Computed values

formula; symmetry; case; measured; method; remark; result
LiPaN2; R-3m, #166; -; -; optB86b-vdW; -; "density ρ 8.82 g/cm^3; decomposition energy (negative if stable) 35 meV per atom"
TlBa2Br3F2; I4/mmm; -; -; r²SCAN+rVV10; -; magnetic moment per atom 0.00 μB per atom
LiSn; P4/mmm; -; -; linear response in PBEsol; -; electron-phonon coupling constant λ 0.56
K2TeO3; P-3, #147; -; -; r²SCAN+rVV10; -; "density ρ 3.60 g/cm^3; decomposition energy (negative if stable) 7 meV per atom; E_coh per atom 3.82 eV per atom"
Ca2AlNbO6; P21/c; -; -; hybrid DFT (HSE06); -; theoretical band-gap energy 5.10 eV
ZrSn; F-43m, #216; -; -; hybrid DFT (HSE06); -; magnetic moment per atom 0.00 μB per atom
Ag2CaCdBr6; R-3, #148; temperature: 300; -; PET-OMAD, anharmonic (SCPH), static frequency at 300 K (on a structure that the potential relaxed and DFT didn't); -; static frequency of the lowest-lying zone-centre optic mode at 300 K by SCPH with a machine-learning interatomic potential 33 cm-1
SbAsO3; P21, #4; -; -; rev-vdW-DF2; -; formation energy -1.32 eV per atom
HgSiF6; R-3; -; -; DFT (r2SCAN); without LO-TO splitting; maximum zone-center phonon frequency (no LO-TO splitting) 697 cm-1
BaTiO3; C2221, #20; -; BaTiO3 (P4mm): static permittivity 1700 (ceramic, 298 K); DFT (r2SCAN); -; static relative permittivity 129.0
N3Br; Pmc21, #26; -; -; r²SCAN+D4; -; V/N 25.3 A^3/atom
BaSeO3; Pm-3m, #221; -; BaSeO3 (P21/m): formation enthalpy -1040.6 kJ/mol, or -2.157 eV/atom (single crystal, 298 K); r²SCAN+rVV10; -; formation energy -1.72 eV per atom
PtInAl; Cmce, #64; -; -; r²SCAN, for the best-conducting or the mean polarisation; -; energy of the lowest-lying plasmon mode for the most conducting or the mean polarization 14.55 eV
Mo4SiP; P4/mcc, #124; -; -; isotropic Eliashberg theory in PBEsol; -; superconducting critical temperature Tc from the isotropic Eliashberg equations 3.8 K
LuAuSi; P-6m2, #187; -; -; DFT-PBEsol; -; electrical resistivity at 300 K 62.4 uOhm cm
Tl3Te4Br; P4/mmm; -; -; r²SCAN+rVV10; -; "density ρ 7.18 g/cm^3; E_coh per atom 2.65 eV per atom"
Ba2Ca2TlSb; P4mm; -; -; r²SCAN with spin-orbit coupling; -; "band gap calculated with r2SCAN including spin-orbit coupling 0.03 eV; topological gap Δ_topo at the r2SCAN level 0.03 eV"
Cs2Sn2O3; P21; -; -; r²SCAN+rVV10; -; formation energy -1.60 eV per atom
K2TaNbO6; Cm; -; KTa0.5Nb0.5O3 (alloy): refractive index 2.275 (film, at 488 nm); r²SCAN, of the electrons alone, at long wavelengths; -; "real part of the refractive index 2.211; birefringence Δn 0.054"
Sn3SeS2; P21/c, #14; gap: HSE06, wavelength: 1550, thickness: 500; -; an independent-particle absorption spectrum (r²SCAN, shifted to HSE06's gap); -; "theoretical offset of the absorption edge above Eg 0.34 eV; refractive index n (λ = 1550 nm) 3.50; birefringence at 1550 nm 0.135"
MgSn2P2; R-3m, #166; -; -; HSE06+D3; -; density ρ 5.12 g/cm^3
CrBr2; C2/m, #12; -; -; r²SCAN+rVV10, averaged at 300 K; -; average hole effective mass 2.99 m_e
BiI2Br; Pnma; -; -; r²SCAN+D3; -; magnetic moment per atom 0.00 μB per atom
TlIn2Br3; Cmcm, #63; -; -; DD-RSH-CAM with spin-orbit coupling; -; theoretical difference between the lowest direct and fundamental band gaps (E_dir − Eg) in DD-RSH-CAM 0.24 eV
CaCdIn4Sn2; P4/mmm, #123; -; -; DFT (r2SCAN); -; formation energy -0.10 eV per atom
Mg2ScSbO6; R3; -; -; a calculation of effective masses (r²SCAN on HSE06's structure, without spin-orbit coupling); -; "mh* along the lightest direction 4.16 m_e; largest principal effective mass of holes 5.40 m_e; energy separation between the highest and second-highest valence bands at the VBM k-point 0.11 eV; minimum energy separation to the next conduction band for states near the CBM 1.30 eV; minimum VB1–VB2 splitting over states near the VBM 0.01 eV; splitting between the spin-up and spin-down conduction band minima 0.00 eV"
Hg4TaCl6; Pm, #6; -; -; r²SCAN+rVV10; -; "density ρ 6.86 g/cm^3; decomposition energy (negative if stable) -16 meV per atom; E_coh per atom 2.80 eV per atom; density of states at the Fermi level 0.06 per eV per atom"
Ti2CN; P4/mmm; -; -; anisotropic Eliashberg theory in PBEsol; -; superconducting critical temperature Tc (anisotropic Migdal–Eliashberg) 2.4 K
KBa4Zn2Al3Bi; P3m1, #156; -; -; DFT (r2SCAN); -; electrical resistivity at 300 K 58.1 uOhm cm
double perovskite Ba2MgMoO6; -; -; band gap 2.7 eV (powder, diffuse reflectance); an optimally tuned hybrid with spin-orbit coupling; -; theoretical band-gap energy 3.99 eV
Dy3Hg2CdSn2; Cmcm; -; -; DFT (r2SCAN); -; "density ρ 10.38 g/cm^3; decomposition energy (negative if stable) 29 meV per atom; density of states at the Fermi level 0.51 per eV per atom"
Li2MoF5; C2/m, #12; -; -; r²SCAN+U; -; formation energy -2.91 eV per atom